[DFT-r2SCAN] Ga₂AlSbAs₂ in I-4m2, No. 119: energy of formation = -0.41 eV per atom
[DFT (LDA)] Ti₈C₅ in R-3m, No. 166: volume = 11.8 Å³ per atom
[DFT-PBEsol] TiNbGeSi₃ in C2, No. 5, uniaxial strain ∥ [100]: -0.5%: volume = 14.4 Å³ per atom
[DFT-PBEsol] Zr3Ag3Au2 in Pmm2: volume = 18.5 Å³ per atom
[DFT-r2SCAN] Nb3WO8 in C2/m, -1.5% biaxial strain in the (001) plane: lattice constant a = 9.767 Å, lattice constant b = 5.577 Å, lattice constant c = 5.036 Å, density = 7.149 g/cm³, mean distance to the nearest neighbour = 1.992 Å, shortest distance from O to its first shell of neighbours = 1.948 Å
[MACE-MPA-0 (machine-learned potential)] RuCu4Al7 in Pmmm: bulk modulus = 106 GPa
[PET-MAD-S 1.6 (machine-learned potential)] Ni2GeSi in P21/m: volume = 12.6 Å³ per atom
[DFT-r2SCAN] Au₂Zr₂MnF₁₄ in C2/m, No. 12: net moment = 0.26 μB per atom
[revPBE] germanium monosulfide, 2D slab, +1.2% equibiaxial in-plane strain: hole mass (harmonic mean over directions) = 0.741 m_e, energy relative to the unstrained cell = 1.014 meV/atom, mean in-plane stress, positive in tension = 0.388 N/m
[DFT-r2SCAN] CaMn₃Ir₄O₁₂ in Im-3, No. 204: net moment = 0.55 μB per atom
[rSCAN] AgMn2InTe4 in I-42m: largest spin moment on one atom = 4.292 μB
[DFT-PBE] α-cesium chloride, (001) plane strained biaxially by -0.75%: volume = 36.6 Å³ per atom [measured: unstrained CsCl (Pm-3m): volume = 35.04 Å³/atom (diffraction)]
[DFT-PBE] wurtzite GaN in P63mc, -1% uniaxial strain along [1-100]: lattice constant a = 3.197 Å, lattice constant c = 5.252 Å, density = 5.941 g/cm³, mean distance to the nearest neighbour = 1.960 Å, shortest distance from N to its first shell of neighbours = 1.960 Å, longest distance from N to its first shell of neighbours = 1.975 Å [measured: unstrained GaN (P63mc): density = 6.15 g/cm³ (298 K); unstrained GaN (wurtzite, P63mc): a = 3.188, c = 5.183 Å]
[DFT-PBEsol] CoNi₂CuAl₄ in Pmmm, No. 47, uniaxial strain ∥ [001]: +1.5%: density of states within about 0.2 eV of the Fermi level = 0.472 states/eV per atom
[PET-OMAD-S+D3(BJ) (machine-learned potential)] ordered W₀.₅Mo₀.₅SSe in Cm, No. 8, +3.6% uniaxial deformation along [001], cell otherwise fixed: energy relative to the unstrained cell = 15.03 meV/atom, uniaxial stress, positive in tension = 7.438 GPa
[DFT (LDA)] beta′-ZnAu: volume = 14.9 Å³ per atom [measured: volume = 16.23 Å³/atom (diffraction)]
[r²SCAN+D3(BJ)] PbCdSe2 in R-3m, at 1 GPa: theoretical smallest direct gap = 1.128 eV
[PET-OMat-S (machine-learned potential)] CoCuNiSn in F-43m, No. 216: elastic constant C11 = 134.3 GPa, elastic constant C12 = 148.5 GPa, elastic constant C44 = 82.80 GPa
[DFT-PBE] CdZnS2 in P-4m2: volume = 22.9 Å³ per atom
[PET-MAD-S 1.6 (machine-learned potential)] ScZn2Se3F in P-6m2: elastic constant C44 = 8.25 GPa, Poisson's ratio (Hill average) = 0.393
[WC] Zr₃Ge₃N₈ in R3, No. 146, (0001) plane strained biaxially by +0.8%: theoretical band gap = 0.97 eV
[DFT-r2SCAN] AgAuCoO₂ in C2/c, No. 15: net moment = 0.00 μB per atom
[DFT-r2SCAN] CsRbAgBiCl₆ in F-43m, No. 216: density = 3.978 g/cm³, mean distance to the nearest neighbour = 2.909 Å, lattice constant a = 10.77 Å, mean distance from the Bi site to its 6 nearest neighbours = 2.703 Å
[PBE+D3(BJ)] HfZrS4 in P-3m1: density = 5.087 g/cm³, mean distance to the nearest neighbour = 2.546 Å, lattice constant a = 3.616 Å, lattice constant c = 11.47 Å, mean distance from the Zr site to its 6 nearest neighbours = 2.553 Å
[DFT-PBE] LiScNbS₄ in P2/m, No. 10: theoretical band gap = 0.00 eV
[DFT-PBEsol] Sr₂TiSnO₆ in I4/m, No. 87, +1% biaxial (001) strain at constant perpendicular cell length: energy relative to the unstrained cell = 2.511 meV/atom, mean in-plane stress, positive in tension = 3.534 GPa
[DFT-PBE] NbW₆ in C2/m, No. 12, (001) plane strained biaxially by +3%: lattice constant a = 18.97 Å, lattice constant b = 4.658 Å, lattice constant c = 2.706 Å, density = 16.71 g/cm³, mean distance to the nearest neighbour = 2.706 Å, shortest distance from Nb to its first shell of neighbours = 2.706 Å
[DFT-r2SCAN] Ga₂BiAlO₆ in Cm, No. 8 (remark: doubtful): hole mass (harmonic mean over directions) = 1.482 m_e
[DFT-PBE] Al4AsSb3 in Cmmm: volume = 21.7 Å³ per atom
[DFT (LDA)] ScRe₆Ge₆ in P6/mmm, No. 191: volume = 15.6 Å³ per atom
[DFT-PBE] Ni2SnP in Pnma: energy of formation = -0.41 eV per atom
[MACE-MPA-0 (machine-learned potential)] ordered Sn₀.₁₂₅Si₀.₈₇₅ in P3m1, No. 156, uniaxial strain ∥ [0001]: +1.2%: volume = 22.4 Å³ per atom